formula	space group	system	method	remark	result	lab value
Nb4InC2P	P-6m2	Cl substituting for P, 1 in 4	rev-vdW-DF2	-	density of states N(E) averaged over approximately E$_F$ ± 0.4 eV 0.431 states/eV per atom	-
orthorhombic LiSrAs	Pnma, no. 62	-	DFT (r2SCAN)	-	volume 23.2 Å³ per atom	volume 23.13 Å³/atom (295 K, diffraction)
CaPb	P4/mmm	(110) surface, 5.0 Å film	DFT (PBEsol)	-	work function φ 2.77 eV	-
triclinic LiHFeAsO$_5$	P-1, no. 2	P-on-O substitution (P$_{\mathrm{O}}$) (site 4 of 5), 1-in-20 replacement	hybrid DFT (HSE06)	not the ground state; doubtful: it includes the strain energy of another functional's geometry	ΔE$_{sub}$ 5.24 eV	-
La2Ni2GeP	Amm2	-	DFT (PBEsol)	-	density of states N(E) averaged over approximately E$_F$ ± 0.4 eV 0.692 states/eV per atom	-
hexagonal Au$_3$Zn	P-6m2, no. 187	(11-20)-oriented surface, thickness t = 4.4 Å	DFT (r2SCAN)	-	surface energy γ 1.01 J/m^2	-
orthorhombic Zr$_2$TiIr$_2$In$_3$	Amm2, no. 38	(010)-oriented surface, thickness t = 12.9 Å	HISS	-	calculated electronic band gap 0.00 eV	-
Cs2As3	Fmmm	neutral As interstitial, 30-atom cell	DFT (r2SCAN)	-	maximum host-atom displacement 1.416 Å	-
orthorhombic Cu$_2$SiTe$_3$	Imm2, no. 44	(100)-oriented surface, thickness t = 6.3 Å	r2SCAN+SOC	-	work function φ 5.18 eV	-
Ga11GeSe6S6	P3	far pair	HSE06+D3(BJ)	-	calculated widest DOS gap near the Fermi level E$_F$ 1.101 eV; calculated HOMO-LUMO energy gap ΔE$_{HL}$ 1.101 eV	-
monoclinic Ti$_3$TaNb	C2/m, no. 12	(110)-oriented surface, thickness t = 6.4 Å	HISS	-	work function φ 3.53 eV	-
tetragonal Zr$_8$Au	I4/mmm, no. 139	(110)-oriented surface, thickness t = 13.5 Å	DFT (r2SCAN)	-	calculated electronic band gap 0.00 eV	-
orthorhombic iron vanadate (FeVO$_4$)	Imma, no. 74	neutral missing Fe atom (Va$_{\mathrm{Fe}}$), relative to the pure elements, supercell of 24 atoms	DFT (PBEsol)	doubtful	E$_f$ 3.62 eV	-
D03 trimanganese silicide	-	Fe-on-Si substitution (Fe$_{\mathrm{Si}}$), 1-in-8 replacement	DFT (r2SCAN)	doubtful: the cells may be in different spin or electronic states, so their differences needn't come from the stated change	ΔE$_{sub}$ -0.92 eV	-
tetragonal germanium diselenide (GeSe$_2$)	I-42d, no. 122	Bi-on-Ge substitution (Bi$_{\mathrm{Ge}}$), 1-in-16 replacement	DFT (r2SCAN)	-	total magnetization of the cell 1 μB; max. atomic spin moment m$_s$ 0.140 μB	-
tetragonal TaCu$_2$Al	P4mm, no. 99	(110)-oriented surface, thickness t = 8.0 Å	HISS	doubtful: it includes the strain energy of another functional's geometry	surface energy γ 2.10 J/m^2	-
tetragonal CaCu$_2$Al$_2$	P4/nmm, no. 129	(100)-oriented surface, thickness t = 8.3 Å	r2SCAN+rVV10	doubtful: it includes the strain energy of another functional's geometry	surface energy γ 1.29 J/m^2	-
orthorhombic La$_2$OS$_2$	Cmc2$_1$, no. 36	(010)-oriented surface, thickness t = 15.3 Å	hybrid DFT (HSE06)	-	mean nearest-neighbour (NN) spacing 2.561 Å; separation of the film's two opposite outermost atomic planes 13.76 Å; shortest interatomic distance 2.228 Å	-
CaPd2In7	I4/mmm	(100) surface, 6.9 Å film	hybrid DFT (HSE06)	-	calculated electronic band gap 0.00 eV	-
L12 zirconium trialuminide	Pm-3m, no. 221	-	DFT (LDA)	-	density of states N(E) averaged over approximately E$_F$ ± 0.4 eV 0.452 states/eV per atom	-
spinel zinc gallate	Fd-3m, no. 227	Rh-on-Zn substitution (Rh$_{\mathrm{Zn}}$), 25% Rh doping	r2SCAN+rVV10	-	calculated widest DOS gap near the Fermi level E$_F$ 1.237 eV; calculated HOMO-LUMO energy gap ΔE$_{HL}$ 1.237 eV	-
Cu3SbSe4	I-42m	-	HSE12	-	density of states N(E) averaged over approximately E$_F$ ± 0.4 eV 0.064 states/eV per atom	-
trigonal La$_3$GeS$_2$	P-3m1, no. 164	-	DFT (r2SCAN)	-	volume 27.6 Å³ per atom	-
orthorhombic MgZnTe$_2$	Pna2$_1$, no. 33	(010)-oriented surface, thickness t = 17.7 Å	OFR2	-	ionization energy 5.55 eV	-